When CdZn2Sb3 (P21/c) is calculated with r²SCAN, the V/N is 27.4 A^3/atom.
When CdSbP (P41) is calculated with HSE06, the V/N is 29.3 A^3/atom.
We ran r²SCAN on TaWC (P31m) and found that its V/N is 13.1 A^3/atom.
We ran r²SCAN on metaboric acid (P1) and found that its V/N is 6.9 A^3/atom. As measured, HBO2 (P21/c) has a volume of 8.88 Å³/atom (diffraction).